Calculated properties

HISS run on L12 Pt3Cu (Pm-3m) finished: highest zone-center phonon frequency of the computed cell = 226.0 cm^-1
vdW-DF2 run on MgLa3O (Pm-3m) finished: lowest zone-center optical phonon frequency (negative if imaginary) = 85.08 cm^-1
rVV10 run on Bi₄Sb₂S₃ (P3̄m1, #164), (0001) in-plane biaxial strain of +2.25%, no out-of-plane cell relaxation finished: strain energy = 10.54 meV atom⁻¹, average in-plane normal stress (+ tensile, − compressive) = 2.387 GPa
r2SCAN run on AgAuCaGeTe₄ (I4̄, #82) (remark: without LO-TO splitting) finished: highest optical phonon frequency at Γ = 210 cm^-1
r2SCAN run on TlHfS₂Cl (P2₁/m, #11) finished: lowest zone-center optical phonon frequency (negative if imaginary) = 26.15 cm^-1, direction-averaged optical dielectric constant = 5.918, orientationally averaged refractive index in the long-wavelength limit = 2.433
PBEsol run on Li₂RhO₂F (P3̄m1, #164) finished: volume = 9 Å^3/atom
r²SCAN+D3(BJ)-ATM run on CaCu₂Al (P6₃/mmc, #194) finished: mean density of states in a window of roughly ±0.2 eV centred on E_F = 0.416 states/eV per atom
r2SCAN run on Ti2NbSn (Fm-3m) finished: heat of formation = -0.3 eV per atom
r²SCAN-L run on MoTa₂VC₂ (Pm, #6) finished: calculated electronic band gap = 0.0 eV
HISS run on SiS₂ (Pna2₁, #33), (001)-plane biaxial strain: -0.75% finished: calculated electronic band gap = 4.8 eV
r2SCAN run on Ra₂AsI (R3̄m, #166), under uniaxial strain of -1% in the [112̄0] direction (remark: without LO-TO splitting) finished: highest optical phonon frequency at Γ = 131 cm^-1
r2SCAN run on VTi₃ (Fm3̄m, #225) finished: mean density of states in a window of roughly ±0.2 eV centred on E_F = 1.291 states/eV per atom, mean Fermi speed = 2.962 10⁵ m/s, spin polarization P close to the Fermi level = -15.79 %, maximum local spin moment = 1.915 μB
GFN1-xTB (tight binding) run on alpha-Sn, under uniaxial strain of -2% in the [110] direction finished: volume = 34 Å^3/atom [observed: unstrained Sn (Fd-3m): volume 34.19 Å³/atom (diffraction)]
MGGAC run on AgZn₂AlSe₄ (I4̄2m, #121) finished: average electron effective mass = 0.19 mₑ
r2SCAN run on LaNb₂Ru₃ (P4/mmm, #123), (100)-plane biaxial strain: +0.8% finished: calculated electronic band gap = 0.0 eV
PBEsol run on WRu (Pmma, #51) finished: calculated density = 16.27 g/cc, mean distance to the closest neighbouring atom = 2.673 Å, unit cell dimension a = 4.387 Å, b lattice parameter = 2.808 Å, lattice constant c = 4.720 Å, average nearest-neighbor distance at the 12-coordinate Ru site = 2.743 Å